Computed values

1. TiTa₃C₂ (space group C2/m): rVV10 near-Fermi-level density of states (DOS, window half-width ≈ 0.4 eV) 0.565 states/eV per atom
2. Al₃B₃P₄As₂ (space group P3m1): PET-OMAD-S (machine-learned potential) K_0 99 GPa
3. ZnSc₂SnO₆ (space group R3): DD-r2SCANH strong optical absorption onset E_onset at 10 μm⁻¹ 6.494 eV, reflectivity at 589 nm 10.01 %, index of refraction at 589 nm 1.926, extinction coefficient k at 589 nm 0.000, index of refraction at 193 nm 2.449, extinction coefficient k at 193 nm 0.134
4. Ca2Cu2PAs (space group P-6m2): PET-MAD-S 1.6 (machine-learned potential) K_0 69 GPa
5. BaGa2B2O7 (space group Cmcm): hybrid DFT (HSE06) mean atomic volume 12.5 Å3/atom; vs expt.: volume 12.36 Å³/atom (diffraction)
6. La₄Pd₃Rh (space group P1̄), (001)-plane biaxial strain: -2%: hybrid DFT (HSE06) mean atomic volume 24.8 Å3/atom
7. W₅S₆ (space group P3̄1c): DFT (PBEsol) near-Fermi-level density of states (DOS, window half-width ≈ 0.4 eV) 0.548 states/eV per atom
8. Ti₄CN₃ (space group Cmmm), +1.6% strain along [010], no Poisson relaxation: DFT (PBEsol) near-Fermi-level density of states (DOS, window half-width ≈ 0.2 eV) 0.368 states/eV per atom, strain energy per atom 4.109 meV/atom, stress along the uniaxial loading direction (positive for tension) 8.883 GPa
9. Fe₆PtPdNi₂ (space group P4mm), (001)-plane biaxial strain: -4.5%: hybrid DFT (HSE06) near-Fermi-level density of states (DOS, window half-width ≈ 0.2 eV) 0.390 states/eV per atom, spin polarisation near the Fermi level -44.76 %, largest local spin magnetic moment μ_spin 3.255 μ_B
10. Fe₃Si₂ (space group R3̄m), (0001)-plane biaxial strain: -2.25%: AM05 near-Fermi-level density of states (DOS, window half-width ≈ 0.2 eV) 0.721 states/eV per atom, spin polarisation near the Fermi level -48.65 %, largest local spin magnetic moment μ_spin 1.556 μ_B
11. Mn₄CuAl₅ (space group P4/mmm): PET-OMat-S (machine-learned potential) wavenumber of the lowest-lying optical phonon at the Brillouin zone centre (negative if imaginary) 83.77 cm^-1
12. Ca₃SnHf₂O₉ (space group P4/mmm), under 1.5 GPa pressure: HSE06@PBE calculated min. direct gap 5.271 eV